DFT results

Formula, Symmetry, Theory, Remark, Result, experiment
CoPt3O6, Cmmm, DFT-r2SCAN, -, largest atom-resolved magnetic moment 2.60 Bohr magnetons; saturation magnetic polarisation J_s 0.00 T; ferromagnetic stabilization energy relative to the lowest competing magnetic order -6 meV per magnetic atom, -
Li8Mn2Pt3RuO16, No. 1, r2SCAN+U, the magnetic order is undecided, largest atom-resolved magnetic moment 2.64 Bohr magnetons; saturation magnetic polarisation J_s 0.31 T; ferromagnetic stabilization energy relative to the lowest competing magnetic order 0.0 meV per magnetic atom, -
Ca2CrRuO6, No. 148, DFT-r2SCAN, -, largest atom-resolved magnetic moment 2.15 Bohr magnetons; saturation magnetic polarisation J_s 0.00 T; ferromagnetic stabilization energy relative to the lowest competing magnetic order -235 meV per magnetic atom, -
NaV2WO8, No. 3, r2SCAN+U, the magnetic order is undecided, largest atom-resolved magnetic moment 0.76 Bohr magnetons; saturation magnetic polarisation J_s 0.08 T; ferromagnetic stabilization energy relative to the lowest competing magnetic order 0.2 meV per magnetic atom, -
Rb2Mn2HCl5, No. 123, r2SCAN+U, -, largest atom-resolved magnetic moment 3.88 Bohr magnetons; saturation magnetic polarisation J_s 0.00 T; ferromagnetic stabilization energy relative to the lowest competing magnetic order -31 meV per magnetic atom, -
Cu2WO5, P-1, DFT-r2SCAN, -, largest atom-resolved magnetic moment 0.67 Bohr magnetons; saturation magnetic polarisation J_s 0.00 T; ferromagnetic stabilization energy relative to the lowest competing magnetic order -31 meV per magnetic atom, -
Cs4Rb3Fe2F11, No. 139, r2SCAN+U, the magnetic order is undecided, largest atom-resolved magnetic moment 3.43 Bohr magnetons; saturation magnetic polarisation J_s 0.00 T, -
FeF2, No. 12, r2SCAN+U, -, largest atom-resolved magnetic moment 3.44 Bohr magnetons; saturation magnetic polarisation J_s 0.41 T; ferromagnetic stabilization energy relative to the lowest competing magnetic order -13 meV per magnetic atom, "FeF2 (P42/mnm): ordered moment = 4 μB (for Fe, 23 K); FeF2 (amorphous): saturation moment per atom = 1.3 μB (film, approximate; saturated at high field, below 21 K, magnetization)"
NpSe2, No. 63, r2SCAN+rVV10, -, largest atom-resolved magnetic moment 3.56 Bohr magnetons; abs(P(E_F)) 90 %, -
TcO(SO4), No. 15, DFT-r2SCAN, -, largest atom-resolved magnetic moment 1.58 Bohr magnetons; saturation magnetic polarisation J_s 0.41 T, -
NaCrVF6, No. 149, r2SCAN+U, the magnetic order is undecided, largest atom-resolved magnetic moment 2.45 Bohr magnetons; saturation magnetic polarisation J_s 0.61 T; ferromagnetic stabilization energy relative to the lowest competing magnetic order -0.1 meV per magnetic atom, -
MnPd2F6, P2, r2SCAN+U, -, largest atom-resolved magnetic moment 4.15 Bohr magnetons; saturation magnetic polarisation J_s 0.10 T; ferromagnetic stabilization energy relative to the lowest competing magnetic order -83 meV per magnetic atom, -
GdCo3Be2, No. 191, DFT-r2SCAN, -, largest atom-resolved magnetic moment 7.27 Bohr magnetons; saturation magnetic polarisation J_s 0.74 T; abs(P(E_F)) 19 %; ferromagnetic stabilization energy relative to the lowest competing magnetic order -69 meV per magnetic atom, -
Mg2NiNF3, No. 123, r2SCAN+rVV10, -, largest atom-resolved magnetic moment 1.58 Bohr magnetons; saturation magnetic polarisation J_s 0.00 T; ferromagnetic stabilization energy relative to the lowest competing magnetic order -149 meV per magnetic atom, -
NaCr2F6, No. 31, DFT-r2SCAN, -, largest atom-resolved magnetic moment 2.84 Bohr magnetons; saturation magnetic polarisation J_s 0.72 T; abs(P(E_F)) 100 %; ferromagnetic stabilization energy relative to the lowest competing magnetic order 10 meV per magnetic atom, -
LiCrO2, No. 59, r2SCAN+U, -, largest atom-resolved magnetic moment 2.37 Bohr magnetons; saturation magnetic polarisation J_s 0.00 T; ferromagnetic stabilization energy relative to the lowest competing magnetic order -22 meV per magnetic atom, "LiCrO2 (R-3m): ordered moment = 2.68 μB (for Cr, give or take 0.13)"
TiV(BO3)2, R-3, DFT-r2SCAN, -, largest atom-resolved magnetic moment 2.05 Bohr magnetons; saturation magnetic polarisation J_s 0.38 T; ferromagnetic stabilization energy relative to the lowest competing magnetic order 17 meV per magnetic atom, -
Cu3MoCl6, No. 157, r2SCAN+rVV10, -, largest atom-resolved magnetic moment 1.67 Bohr magnetons; saturation magnetic polarisation J_s 0.00 T; ferromagnetic stabilization energy relative to the lowest competing magnetic order -109 meV per magnetic atom, -
Ag2FeO3, No. 36, DFT-r2SCAN, -, largest atom-resolved magnetic moment 2.92 Bohr magnetons; saturation magnetic polarisation J_s 0.00 T; ferromagnetic stabilization energy relative to the lowest competing magnetic order -173 meV per magnetic atom, -
Ce3Co2Ge7, No. 65, DFT-r2SCAN, -, largest atom-resolved magnetic moment 0.79 Bohr magnetons; saturation magnetic polarisation J_s 0.07 T; abs(P(E_F)) 52 %; ferromagnetic stabilization energy relative to the lowest competing magnetic order 4.5 meV per magnetic atom, -
LiVMoCl6, No. 149, r2SCAN+U+rVV10, -, largest atom-resolved magnetic moment 2.49 Bohr magnetons; saturation magnetic polarisation J_s 0.34 T, -
CsMnFeP2, No. 67, r2SCAN+rVV10, -, largest atom-resolved magnetic moment 3.60 Bohr magnetons; saturation magnetic polarisation J_s 0.00 T, -
BaFe2O4, No. 162, DFT-PBE, -, largest atom-resolved magnetic moment 3.15 Bohr magnetons; saturation magnetic polarisation J_s 0.00 T; ferromagnetic stabilization energy relative to the lowest competing magnetic order -672 meV per magnetic atom, "BaFe2O4 (gamma, stuffed tridymite, orthorhombic Cmc2_1, Cmc21): ordered moment = 3.74 μB (for Fe, 300 K, neutron powder diffraction)"
TbCd2, No. 191, DFT-r2SCAN, 4f moments left out, largest atom-resolved magnetic moment 0.08 Bohr magnetons; saturation magnetic polarisation J_s 0.02 T; abs(P(E_F)) 14 %; ferromagnetic stabilization energy relative to the lowest competing magnetic order 1 meV per magnetic atom, -